DFT results

| compound | symmetry | system | measured | theory | remark | result |
|---|---|---|---|---|---|---|
| SnSb7 | R-3 | - | - | LDA | - | V/N 28.0 Å³/atom |
| TiSiC2 | P3m1 | - | - | r²SCAN | - | ρ 3.646 g/cm^3; mean nearest-neighbor separation 1.842 angstrom; length of lattice vector a 3.039 angstrom; unit cell dimension c 17.07 angstrom; average first-shell bond length around the Ti site 2.232 angstrom |
| InGa2Sb3 | Imm2 | - | - | rev-vdW-DF2 | - | V/N 32.2 Å³/atom |
| YSi2NbO8 | I-4m2 | - | - | PBE | - | V/N 11.3 Å³/atom |
| SiO2 | C2/c | - | volume = 17.22 Å³/atom (diffraction) | BKS (force field) | doubtful: it relaxed to a cell whose proportions differ from the given one's by over 8% | V/N 13.2 Å³/atom |
| BaSi | Cmcm | - | - | r²SCAN | without LO-TO splitting | top zone-centre optical mode 328 1/cm |
| ordered In0.5Sc0.5N | P3m1 | - | - | PET-OMAD-S (machine-learned potential) | - | E_f -0.89 eV per atom |
| cubic InP | F-43m | under uniaxial strain of -2% in the [110] direction | unstrained InP (zincblende, F-43m): highest zone-centre phonon = 308.2 cm⁻¹ (4.2 K, quoted from earlier work) | PET-OMat-S (machine-learned potential) | without LO-TO splitting | top zone-centre optical mode 289 1/cm |
| ordered Zr0.5Hf0.5O2 | I-4m2 | biaxially strained by +3% in the (001) plane | - | PBEsol | without LO-TO splitting | top zone-centre optical mode 561 1/cm |
| CdGeNSb | P3m1 | - | - | PBEsol | - | V/N 22.3 Å³/atom |
| cubic Y2O3 | - | - | band gap = 5.6 eV (approximate value) | LDA | - | computed direct band gap 4.022 eV |
| Al2TaNbO8 | P2 | - | - | MACE-MPA-0 (machine-learned potential) | - | E_f -3.00 eV per atom |
| Pb2HfTiO6 | P4/mmm | under 2 GPa pressure | - | WC | - | V/N 13.0 Å³/atom |
| face-centered cubic La | - | - | volume = 37.30 Å³/atom (diffraction) | r²SCAN+D3(BJ) | - | V/N 35.4 Å³/atom |
| In2B3N5 | R3m | - | - | PET-OMAD-S (machine-learned potential) | - | lowest zone-centre optic mode frequency (negative when imaginary) 30.23 1/cm |
| BaPd2P2 | P4/mmm | - | - | vdW-DF-C09 | - | V/N 19.9 Å³/atom |
| Li2HfWO6 | R3 | uniaxial [0001] strain of -4.5%, laterally clamped | - | SevenNet-0 (machine-learned potential) | - | strain energy Es 15.95 meV/atom; uniaxial stress (tension positive) -10.41 GPa |
| TaNbN2 | Pmm2 | at 3 GPa | - | PBE | - | V/N 10.8 Å³/atom |
| rock-salt ScN | - | biaxially strained by -2.25% in the (001) plane | - | PBE | - | lowest zone-centre optic mode frequency (negative when imaginary) 227.5 1/cm |
| CsCu4Se3 | P4/mmm | - | - | PW91 | - | electronic density of states near the Fermi level (within about 0.2 eV) 0.455 states/eV per atom |
| BN | Fm-3m | - | BN (F-43m): Poisson's ratio = 0.12 (single crystal, dense-aggregate value from single-crystal elastic constants); BN (cubic (c-BN), F-43m): shear modulus = 405 GPa; BN (α, P63/mmc): Young's modulus = 33.73 GPa (ceramic, 298 K, hot-pressed, perpendicular to pressing direction) | r²SCAN+rVV10 | - | G_VRH 331.3 GPa; Young's modulus (Voigt–Reuss–Hill average) 778.8 GPa; energy relative to the R3m phase 1884 meV/atom; polycrystalline Poisson's ratio ν (Hill average) 0.175 |
| 2H-Si | - | - | Si (Fd-3m): shear modulus = 66.6 GPa (isotropic aggregate from single-crystal elastic constants), Young's modulus = 169 GPa (single crystal, bulk crystal) | PBEsol | - | G_VRH 60.68 GPa; Young's modulus (Voigt–Reuss–Hill average) 149.8 GPa; second-order elastic constant C11 185.6 GPa; second-order elastic constant C12 53.94 GPa; second-order elastic constant C13 38.51 GPa |
| MgZnSiO4 | C2/m | under uniaxial strain of -2% in the [010] direction | - | r²SCAN | doubtful | hole effective mass (harmonic mean over directions) 3.160 m0 |
| NbTiSe2Te2 | P3m1 | - | - | rev-vdW-DF2 | - | V/N 24.7 Å³/atom |